Simulation summary

Measurements on GeBi4Te7 (P-3m1) find a band gap of 0.17 eV (layered, alternating Bi2Te3 quintuple and GeBi2Te4 septuple layers, PbBi4Te7 type, single crystal, 23 K, ARPES). At the PBE0@PBE level, GeBi4Te7 (P-3m1) shows a calculated smallest valence-to-conduction band gap at the same k-point of 1.129 eV.
Experimentally, CoAl2O4 (Fd-3m) has a band gap of 3.9 eV (powder, nanostructure, diffuse reflectance). At the PBE+U level, CoAl2O4 (Fd-3m) (+2.4% biaxial strain in the (001) plane) shows a calculated smallest valence-to-conduction band gap at the same k-point of 3.935 eV.
According to PBEsol0, SnTiBa2O6 (P4/mmm) (+2% biaxial strain in the (001) plane) has a calculated smallest valence-to-conduction band gap at the same k-point of 4.106 eV.
Experiment gives unstrained GaLiO2 (Pna21) a band gap of 5.2 eV. According to WC, alpha-GaLiO2 (R-3m) (+2.4% uniaxial strain along [11-20]) has a calculated smallest valence-to-conduction band gap at the same k-point of 3.950 eV.
At the PBE0@PBE level, W2Mo2SSe7 (P3m1) (-1.6% biaxial strain in the (0001) plane) shows a calculated smallest valence-to-conduction band gap at the same k-point of 2.361 eV.
According to HSE06@PBE, AlInO3 (R32) (+2% biaxial strain in the (10-10) plane, other dimensions held) has a calculated smallest valence-to-conduction band gap at the same k-point of 4.186 eV.
At the LDA level, ZrLi2F6 (P-31m) (-1% biaxial strain in the (0001) plane) shows a calculated smallest valence-to-conduction band gap at the same k-point of 6.847 eV.
At the PBEsol+D3 level, SnSi2O6 (C2) shows a calculated smallest valence-to-conduction band gap at the same k-point of 3.310 eV.
According to PBE0@PBE, Zr3HfSe8 (P-43m) has a calculated smallest valence-to-conduction band gap at the same k-point of 2.243 eV.
At the r²SCAN level, Na4B2O5 (C2/c) (+1% biaxial strain in the (100) plane) shows a calculated smallest valence-to-conduction band gap at the same k-point of 4.214 eV.
Experiment gives unstrained SnMgN2 (alloy, Fm-3m) a band gap of 2.3 eV. At the HSE level, SnMgN2 (P3m1) (on the lattice of MgGeN2) shows a calculated smallest valence-to-conduction band gap at the same k-point of 1.396 eV.
At the GFN1-xTB (tight binding) level, Ge7Si3 (R3m) (+1% biaxial strain in the (11-20) plane) shows a calculated smallest valence-to-conduction band gap at the same k-point of 0.495 eV.
At the LDA level, SbInSe2Te (R3m) (remark: doubtful: the gap is so narrow that the bands may be crossed or inverted) shows a calculated smallest valence-to-conduction band gap at the same k-point of 0.246 eV.
At the revPBE+D3(BJ) level, SnSiO4 (P2_1) shows a calculated smallest valence-to-conduction band gap at the same k-point of 3.179 eV.
At the PBEsol+D3 level, Al2BiLuO6 (R3) (+2.4% biaxial strain in the (0001) plane) shows a calculated smallest valence-to-conduction band gap at the same k-point of 2.766 eV.
At the revPBE+D3(BJ) level, a nanosheet of AgP2BiSe6 (+1.5% biaxial strain in its plane) shows a calculated smallest valence-to-conduction band gap at the same k-point of 1.486 eV.
At the HSE03 level, ScYB2O6 (R-3) (+3% biaxial strain in the (0001) plane) shows a calculated smallest valence-to-conduction band gap at the same k-point of 6.048 eV.
According to optB86b-vdW, a nanosheet of Sn3HfSe6S2 has a calculated smallest valence-to-conduction band gap at the same k-point of 0.275 eV.
According to HSE06@PBE, Pb2HfZrO6 (Fm-3m) has a calculated smallest valence-to-conduction band gap at the same k-point of 3.507 eV.
At the HSE06@PBE level, a nanosheet of SnGeSeTe shows a calculated smallest valence-to-conduction band gap at the same k-point of 1.107 eV.
Experiment gives InSe (P63/mmc) at ambient pressure a band gap of 1.34 eV (single crystal, 17 K, optical absorption edge). At the PBE+D3(BJ) level, beta-InSe (P6_3/mmc) (at 2 GPa) shows a calculated smallest valence-to-conduction band gap at the same k-point of 0.529 eV.
At the HSE06@PBE level, Si2GeO6 (C222) (at 20 GPa) shows a calculated smallest valence-to-conduction band gap at the same k-point of 5.276 eV.
At the HSE06@PBE level, ZnCdMg2S4 (Pm) (+1.5% biaxial strain in the (010) plane) shows a calculated smallest valence-to-conduction band gap at the same k-point of 3.006 eV.
At the LDA level, Al2B2N3P (Pmm2) shows a calculated smallest valence-to-conduction band gap at the same k-point of 1.543 eV.